MnZnGa<sub>4</sub>O<sub>8</sub> (F-43m, #216), +2% biaxial strain in the (111) plane | GGA-PBEsol (remark: doubtful) | hole mass (harmonic mean over directions): 3.886 m_e
K<sub>2</sub>BrI (P4/mmm, #123) | PBEsol+D3 | hole mass (harmonic mean over directions): 1.004 m_e | shear modulus (Hill average): 8.18 GPa | Young's modulus (Hill average): 21.14 GPa | elastic constant C11: 27.85 GPa | elastic constant C12: 19.10 GPa
Ba<sub>2</sub>BiCl (R-3m, #166) | r²SCAN+rVV10 | hole mass (harmonic mean over directions): 0.545 m_e
Mg<sub>2</sub>Al<sub>2</sub>Se<sub>5</sub> (P-3m1, #164), +4.5% shear strain between [1-100] and [0001] | r²SCAN+D3(BJ) | hole mass (harmonic mean over directions): 0.765 m_e | energy relative to the unstrained cell: 1.422 meV/atom | shear stress: 0.320 GPa
C<sub>4</sub>H<sub>4</sub>FN<sub>3</sub>O (P2<sub>1</sub>/c, #14), at 4 GPa | r²SCAN+D3(BJ) | hole mass (harmonic mean over directions): 3.841 m_e
NaLa2TaO6 (P21/c), +1.6% biaxial strain in the (100) plane | GGA-PBEsol (remark: doubtful) | hole mass (harmonic mean over directions): 2.915 m_e
InSH (Pm, #6), -2% uniaxial strain along [001] | rev-vdW-DF2 | hole mass (harmonic mean over directions): 2.303 m_e | energy relative to the unstrained cell: 1.645 meV/atom | uniaxial stress, positive in tension: -1.080 GPa
Ruddlesden-Popper Sr2SnO4 (I4/mmm), at 6 GPa | GGA-PBEsol | hole mass (harmonic mean over directions): 1.279 m_e
Zn<sub>7</sub>STe<sub>6</sub> (I-4m2, #119) | GGA-PBEsol | hole mass (harmonic mean over directions): 0.201 m_e
Pb<sub>2</sub>MgS<sub>3</sub> (Amm2, #38) | r²SCAN | hole mass (harmonic mean over directions): 0.269 m_e
TeO2 (Ima2) | rev-vdW-DF2 | hole mass (harmonic mean over directions): 1.214 m_e
NiPbH<sub>6</sub> (R-3m, #166) | EV93 | hole mass (harmonic mean over directions): 0.705 m_e
YAgSe<sub>2</sub> (R-3m, #166), on the lattice of ScAgSe2 | TASK | hole mass (harmonic mean over directions): 0.309 m_e
Na<sub>3</sub>SbO<sub>4</sub> (I-43m, #217) | r²SCAN | hole mass (harmonic mean over directions): 2.232 m_e
Sr<sub>2</sub>Sc<sub>2</sub>O<sub>5</sub> (P4/mmm, #123), -1% uniaxial strain along [100] | r²SCAN (remark: doubtful) | hole mass (harmonic mean over directions): 1.176 m_e
Al<sub>4</sub>CO<sub>4</sub> (Cmc2<sub>1</sub>, #36), +0.5% uniaxial strain along [001] | r²SCAN (remark: doubtful) | hole mass (harmonic mean over directions): 5.267 m_e
W<sub>2</sub>Mo<sub>2</sub>SeTe<sub>7</sub> (P3m1, #156), +2% uniaxial strain along [1-100], other dimensions held | GLLB-SC | hole mass (harmonic mean over directions): 1.477 m_e
CH<sub>4</sub>N<sub>2</sub>S (P2<sub>1</sub>2<sub>1</sub>2, #18) | r²SCAN+D3(BJ) (remark: doubtful) | hole mass (harmonic mean over directions): 1.770 m_e
GeSi13 (Cm), -1.6% uniaxial strain along [010] | r²SCAN | hole mass (harmonic mean over directions): 0.217 m_e | energy relative to the unstrained cell: 2.902 meV/atom | uniaxial stress, positive in tension: -2.871 GPa
tetragonal SrSnO<sub>3</sub> (I4/mcm, #140) | rMS-RPBEl (remark: doubtful) | hole mass (harmonic mean over directions): 1.762 m_e
Ga2BN3 (Imm2), at 10 GPa | BLYP | hole mass (harmonic mean over directions): 0.532 m_e
YAu<sub>3</sub>O<sub>6</sub> (C2/m, #12) | GGA-PBEsol | hole mass (harmonic mean over directions): 1.293 m_e | shear modulus (Hill average): 31.48 GPa | Young's modulus (Hill average): 85.92 GPa | Poisson's ratio (Hill average): 0.365 | longitudinal speed of sound in a polycrystal: 3.997 km/s
2H-WS<sub>2</sub> (P6<sub>3</sub>/mmc, #194) | MVS | hole mass (harmonic mean over directions): 0.678 m_e [lab value: WS2 (single-layer 2H, P63/mmc): hole mass 0.45 m_e (monolayer, doped, 85 K, ARPES)]
Al<sub>2</sub>Se<sub>3</sub>S<sub>2</sub> (Cm, #8), +2% uniaxial strain along [010], other dimensions held | r²SCAN+D3(BJ) (remark: doubtful) | hole mass (harmonic mean over directions): 3.315 m_e
C6H5FN2 (P-1) | DFT-LDA (remark: doubtful) | hole mass (harmonic mean over directions): 3.985 m_e
H3GaNF3 (Aem2), +2.25% biaxial strain in the (010) plane, other dimensions held | r²SCAN (remark: doubtful) | hole mass (harmonic mean over directions): 3.706 m_e
LiOsAs<sub>2</sub>O<sub>6</sub> (R3, #146) | r²SCAN (remark: doubtful) | hole mass (harmonic mean over directions): 3.888 m_e
Ga<sub>2</sub>AlP<sub>3</sub> (Cm, #8), +2% biaxial strain in the (010) plane | WC | hole mass (harmonic mean over directions): 0.289 m_e
Zn<sub>5</sub>HgS<sub>6</sub> (P1, #1) | r²SCAN | hole mass (harmonic mean over directions): 0.511 m_e | median energy of the optical transitions: 5.587 eV
ScSb<sub>3</sub>Se<sub>4</sub>Te<sub>2</sub> (Cm, #8), -3% uniaxial strain along [010] | mTASK | hole mass (harmonic mean over directions): 0.620 m_e
C<sub>4</sub>H<sub>16</sub>Cl<sub>6</sub>N<sub>2</sub>Pt (Immm, #71), -2.4% uniaxial strain along [100], other dimensions held | HSE06+D3(BJ) (remark: doubtful) | hole mass (harmonic mean over directions): 5.499 m_e
C<sub>2</sub>Cl<sub>3</sub>N (P2<sub>1</sub>/c, #14), at 1.5 GPa | r²SCAN+D3(BJ) | hole mass (harmonic mean over directions): 2.879 m_e